LiNbO3-type ZnSnO3 (ε_[0001] = +0.75%, uniaxial) was studied in r²SCAN, where its strain energy equals 0.409 meV per atom and its uniaxial normal stress (compression negative) equals 1.550 GPa. HfTi2Fe2OsAl6 (Cm) was studied in HISS (remark: doubtful), where its hole conductivity effective mass (directional harmonic mean) equals 0.530 m_e. Within r²SCAN, LiSr2AgSb2 (P-6m2) is found to have an average volume per atom of 28.4 Å^3/atom. Within PBEsol, KBa2InBr6 (R3) is found to have an average volume per atom of 40.9 Å^3/atom. Within evGW0@r2SCAN, Ca2HgZnTe4 (R3m) is found to have a calculated Eg (direct) of 1.544 eV. Within r²SCAN, Cs3NaSe (Pm-3m) is found to have a ΔEf of -0.69 eV/atom. Within r²SCAN, Mg2CdTeO6 (R3) is found to have a wavenumber of the lowest-lying optical phonon at the Brillouin zone centre (negative if imaginary) of 114.9 cm⁻¹, a relative permittivity εr (electronic contribution, averaged over directions) of 3.632, a long-wavelength index of refraction (isotropic average) of 1.906 and a refractive index difference ne − no of -0.007. Within PBEsol, Hf5Pt3 (P-4m2) (ε_[001] = +1%, uniaxial) is found to have an average volume per atom of 18.3 Å^3/atom. Within r²SCAN, ordered Sc0.25Ga0.5Al0.25N (Pmm2) (remark: doubtful) is found to have a hole conductivity effective mass (directional harmonic mean) of 1.365 m_e. Within PBEsol, MgLa2FeO6 (R-3) is found to have a lattice constant a of 5.464 Å, a unit-cell parameter c of 13.09 Å, a ρ of 6.680 g/cc and an avg. NN distance rNN of 1.994 Å. ZrTa2C (Cmmm) (-1% biaxial strain in the (001) plane) was studied in r²SCAN, where its lattice constant a equals 4.786 Å, its cell length b equals 8.642 Å, its unit-cell parameter c equals 3.100 Å, its ρ equals 12.04 g/cc, its avg. NN distance rNN equals 2.204 Å and its shortest C–neighbor distance in the first coordination shell equals 2.141 Å. Within PBEsol, SnGe (R-3m) (at 1 GPa) is found to have an average volume per atom of 28.2 Å^3/atom. Within r²SCAN, ordered Mg0.8Hg0.2Se0.2Te0.8 (Imm2) is found to have a calculated Eg of 1.78 eV. Within PET-MAD-S 1.6 (machine-learned potential), Cs2KLa3Te6 (C2/m) is found to have a wavenumber of the lowest-lying optical phonon at the Brillouin zone centre (negative if imaginary) of 43.58 cm⁻¹. Within CAM-B3LYP, HgTiO3 (R-3) is found to have a calculated Eg of 6.06 eV. ordered In0.5Ga0.5N (P-4m2) (under biaxial strain of +1% in the (100) plane) was studied in PET-OMat-S (machine-learned potential), where its average volume per atom equals 14.0 Å^3/atom. CsAgAsCl6 (C2) (under uniaxial strain of +1% in the [001] direction, other dimensions fixed) was studied in PBEsol (remark: doubtful: the average over energy may be far from the value at the Fermi level itself, and can even change the other way), where its average DOS within approximately ±0.2 eV of the Fermi level equals 0.576 states/eV per atom. La6MnZnN2 (I4/mmm) was studied in PBEsol, where its average volume per atom equals 23.2 Å^3/atom. LuCuSi (P63mc) (under biaxial strain of +1% in the (0001) plane) was studied in mTASK, where its average DOS within approximately ±0.2 eV of the Fermi level equals 0.122 states/eV per atom. Ba2AgAuO4 (C2/m) was studied in MACE-MPA-0 (machine-learned potential), where its B0 equals 68 GPa. TiTa2Nb3N6 (P3m1) was studied in PET-OMat-S (machine-learned potential), where its C44 equals 181.0 GPa, its νH equals 0.228, its polycrystalline longitudinal sound velocity equals 7.734 km s⁻¹, its polycrystalline shear wave velocity equals 4.590 km s⁻¹ and its Debye temperature from elastic wave velocities equals 683.5 K. AlZn (Cm) (in the unit cell of AlCu) was studied in r²SCAN, where its electron-phonon resistivity at 300 K equals 4.2 μΩ cm. CsRb2As (Fm-3m) was studied in HSE06, where its average volume per atom equals 39.9 Å^3/atom. Within r²SCAN, SiO2 (Ibam) (ε_[100] = -1.2%, uniaxial) is found to have an average volume per atom of 12.8 Å^3/atom. As measured, unstrained SiO2 (P3121) has a volume of 12.56 Å³/atom (diffraction).